crystal & symmetry & functional & calculated band gap [eV] & lab value \\
\hline
InOBr & Pmmn & HSE & 3.32 & - \\
Ag$_{2}$Nb$_{4}$O$_{11}$ & Cc, monoclinic & HSE & 3.76 & Ag2Nb4O11 (R3c): band gap 3.1 eV \\
AlAsGa$_{2}$Te$_{3}$ & Cm, monoclinic & HSE & 0.77 & - \\
2H-MoS2 & P63/mmc & an optimally tuned hybrid with spin-orbit coupling & 1.31 & - \\
BiCa$_{2}$O$_{6}$V & Cmc2$_{1}$, orthorhombic & an optimally tuned hybrid with spin-orbit coupling & 4.71 & - \\
chalcopyrite AgGaSe$_{2}$ & - & HSE & 1.43 & band gap 1.8 eV (powder, optical band gap) \\
Ga$_{2}$Mg$_{2}$S$_{2}$Se$_{3}$ & P$\bar{3}$m1, trigonal & DD-r2SCANH with spin-orbit coupling & 1.97 & - \\
Au$_{3}$P$_{7}$Sn & P2$_{1}$/m, monoclinic & HSE & 0.45 & - \\
B$_{2}$Na$_{2}$O$_{10}$TeY$_{2}$ & P2$_{1}$/c, monoclinic & HSE & 5.06 & - \\
BiGa$_{20}$La$_{11}$O$_{48}$ & F222, orthorhombic & HSE & 4.24 & - \\
CdTi8Sn7F48 & Fm-3m & PBE0 & 4.79 & - \\
Bi$_{8}$Ga$_{15}$P$_{8}$V & C2, monoclinic & HSE & 0.91 & - \\
BaLu$_{2}$Se$_{4}$ & Pnma, orthorhombic & HSE & 2.13 & - \\
Ca4Al6O12Se & I-43m & HSE & 4.59 & - \\
B20 GeRu & - & GGA-PBEsol & 0.14 & band gap 0.15 eV (B20 cubic, ceramic, electrical resistivity) \\
BaO$_{12}$Sc$_{2}$Se$_{4}$ & P$\bar{1}$, triclinic & HSE & 5.64 & - \\